Computed values

Ta3CuZn2 (space group P4/mmm, No. 123) by DFT-PBEsol => atomic volume 15.1 Å³ per atom
Mg3La2 (space group C2/m, No. 12) by DFT-PBEsol (remark: doubtful: the cells may differ in a second way, such as a distortion that only some of them made, so their differences needn't come from the stated change) => atomic volume 27.5 Å³ per atom
NiAu2Sn2 (space group P-6m2, No. 187) by DFT-HSE06 => atomic volume 19.1 Å³ per atom
Sc2AgGa3 (space group Pmm2), at 4 GPa by DFT-r2SCAN => atomic volume 17.3 Å³ per atom
HfScRh2Cu2Si4 (space group C222, No. 21) by AM05 => atomic volume 14.5 Å³ per atom
orthorhombic LaTaO4 by SG4 => atomic volume 13.5 Å³ per atom; vs measured: volume 13.72 Å³/atom (diffraction)
SrCaZnGa (space group F-43m) by DFT-HSE06 => atomic volume 27.5 Å³ per atom
CdZn2Te3 (space group Cc, No. 9), (001) in-plane biaxial strain of +1.5% by DFT-r2SCAN => atomic volume 31.3 Å³ per atom
Nb2W3Mo4 (space group P-3m1, No. 164), (0001) in-plane biaxial strain of -0.5% by DFT-r2SCAN => atomic volume 16.1 Å³ per atom
Sc2C (space group P-3m1, No. 164), (0001) in-plane biaxial strain of +0.5% by WC => atomic volume 17.7 Å³ per atom
ZrTiNb4Mo6 (space group C2/m) by DFT-PBEsol => atomic volume 16.4 Å³ per atom
Ag2InGaTe4 (space group I-4), at 8 GPa by DFT-HSE06 => atomic volume 28.4 Å³ per atom
Ti2GaO (space group R3m, No. 160) by DFT-HSE06 => atomic volume 12.6 Å³ per atom
Pd (space group Fm-3m), +1.5% biaxial strain in the (111) plane by GFN1-xTB (tight binding) => atomic volume 16.0 Å³ per atom; vs measured: unstrained Pd (Fm-3m): volume 14.71 Å³/atom (diffraction)
NbPtSi2 (space group P4/nmm, No. 129) by DFT-HSE06 => atomic volume 15.1 Å³ per atom
Ba3Ca4O7 (space group Immm, No. 71) by SevenNet-0 (machine-learned potential) => atomic volume 17.8 Å³ per atom
BaB2ZrS3O3 (space group P1, No. 1) by PBE0-1/3 => atomic volume 17.8 Å³ per atom
MgHg7SSe7 (space group P3m1) by GAM => atomic volume 31.6 Å³ per atom
ScLaZnIn (space group F-43m, No. 216) by MS-PBEl => atomic volume 25.1 Å³ per atom
Sr3Li2Mg2P4 (space group P-3m1, No. 164) by DFT-PBEsol => atomic volume 22.1 Å³ per atom
TaCoCuAl (space group Pmm2) by DFT-PBEsol => atomic volume 13.4 Å³ per atom
AgNCO (space group P2_1/m, No. 11) by rVV10 => atomic volume 15.0 Å³ per atom; vs measured: volume 14.89 Å³/atom (diffraction)
Ta3Au (space group P4/mmm, No. 123) by OFR2 => atomic volume 17.5 Å³ per atom; vs measured: Ta3Au (Pm-3n): volume 17.78 Å³/atom (diffraction)
CdWN2 (space group P63mc) by r2SCAN+SOC => atomic volume 12.0 Å³ per atom